Computed values

revPBE gives half-Heusler hafnium nickel tin ((001) in-plane biaxial strain of +3.6%, no out-of-plane cell relaxation) a strain energy of 44.83 meV/atom and a mean biaxial stress (tension positive) of 9.118 GPa.

HSE06@PBE gives TlBiTeSe in C2/m a calculated energy band gap of 0.5 eV.

GGA-PBEsol predicts that cubic diamond (carbon) (biaxially strained by -0.8% in the (001) plane) has an atomic volume of 6 Å³/atom. In the lab, unstrained C (Fd-3m) shows a volume of 5.67 Å³/atom (diffraction).

r2SCAN meta-GGA predicts that Cu3Au-type Ag$_{3}$Au has an atomic volume of 17 Å³/atom.

PBE0@PBE gives NaMgAs in P4/nmm a calculated energy band gap of 2.3 eV.

PBEsol on HSE06 bands + spin-orbit coupling predicts that TiSiC2 in P-4m2 has a μ$_{e}$,∥c (300 K) of 1299 cm2/V·s, an isotropically averaged hole mobility (T = 300 K) of 178.0 cm2/V·s, a μ$_{h}$,ab (300 K) of 108.8 cm2/V·s, a hole drift mobility μ$_{p}$ (∥ c, T = 300 K) of 316.3 cm2/V·s, an average hole drift mobility in the plane of strain at room temperature of 212.6 cm2/V·s and an out-of-plane hole mobility at room temperature (normal to the strain plane) of 108.8 cm2/V·s.

r2SCAN meta-GGA gives O3-NaScO2 in R-3m (+2% biaxial strain in the (0001) plane, other dimensions held) (remark: doubtful) a hole eff. mass (directional harmonic avg.) of 1.037 m_e.

r2SCAN meta-GGA gives TiTaC$_{2}$ in P4/mmm an atomic volume of 11 Å³/atom.